First-principles data

CuPtHf2 [P4/mmm]
functional: r2SCAN
formation energy from the elements: -0.6 eV atom⁻¹

antiperovskite PbCa3O [Pm-3m]
functional: PBE+D3(BJ)
formation energy from the elements: -1.7 eV atom⁻¹

Ga2In3AlAs6 [P1]
functional: MACE-MPA-0 (machine-learned potential)
formation energy from the elements: -0.3 eV atom⁻¹

ZrHf3S8 [P2/m]
functional: PET-MAD-S 1.6+D3(BJ) (machine-learned potential)
formation energy from the elements: -1.9 eV atom⁻¹

Pb3Ge2Si [P3m1]
functional: PET-OMAD-S (machine-learned potential)
formation energy from the elements: 0.3 eV atom⁻¹

Bi5AlGa4 [Imm2]
functional: PBEsol
formation energy from the elements: 0.1 eV atom⁻¹

cubic AlAs
functional: PBE
formation energy from the elements: -0.5 eV atom⁻¹
lab value: formation enthalpy -27.8 kcal/mol (298 K)

SnAl2Ga2O8 [C2/m]
functional: PBE
formation energy from the elements: -2.2 eV atom⁻¹

ZnHg2Cd3Te6 [P3m1]
functional: r2SCAN
formation energy from the elements: -0.4 eV atom⁻¹

Fe3Co3LiSi3Ge [R3m]
functional: PBE
formation energy from the elements: -0.3 eV atom⁻¹

FeMoCsP2 [I-4m2]
functional: PET-OMat-S (machine-learned potential)
formation energy from the elements: -0.4 eV atom⁻¹

Ti3Zr2N5 [C2/m]
functional: PBEsol
formation energy from the elements: -1.9 eV atom⁻¹

Mg4CoNi [C222]
functional: RPBE
remark: doubtful: it includes the strain energy of another functional's geometry
formation energy from the elements: 0.0 eV atom⁻¹

Ga4InP5 [I-4]
functional: PET-OMat-S+D3(BJ) (machine-learned potential)
formation energy from the elements: -0.4 eV atom⁻¹

ScLuLa2O6 [R3]
functional: SevenNet-l3i5 (machine-learned potential)
formation energy from the elements: -3.4 eV atom⁻¹

Mg3ZnSi4N8 [P1]
functional: PET-OMAD-S (machine-learned potential)
formation energy from the elements: -1.2 eV atom⁻¹

Sn4La2NaKO12 [Pmm2]
functional: PBE
formation energy from the elements: -2.1 eV atom⁻¹

NbO2 [C2/m]
functional: MACE-MPA-0 (machine-learned potential)
formation energy from the elements: -2.6 eV atom⁻¹
lab value: NbO2 (I41/a): formation enthalpy -796.2 kJ/mol (298 K)

Ru3IrSe8 [R-3]
functional: LDA
remark: doubtful: it includes the strain energy of another functional's geometry
formation energy from the elements: -0.5 eV atom⁻¹

LaBi3 [Pm-3m]
functional: PBE
formation energy from the elements: -0.6 eV atom⁻¹

Bi4SSe5 [C2/m]
functional: r2SCAN+D4
remark: doubtful: it includes the strain energy of another functional's geometry
formation energy from the elements: -0.4 eV atom⁻¹

Hf3Zr2S10 [C2/m]
functional: LDA
remark: doubtful: it includes the strain energy of another functional's geometry
formation energy from the elements: -1.7 eV atom⁻¹

CuAl [R-3m]
functional: r2SCAN
remark: doubtful: it includes the strain energy of another functional's geometry
formation energy from the elements: -0.1 eV atom⁻¹
lab value: CuAl (η2, C2/m): formation enthalpy -39.9 kJ/mol

gamma-AlH3
functional: SevenNet-0+D3(BJ) (machine-learned potential)
formation energy from the elements: -0.1 eV atom⁻¹
lab value: formation enthalpy -7.1 kJ/mol (powder, DSC)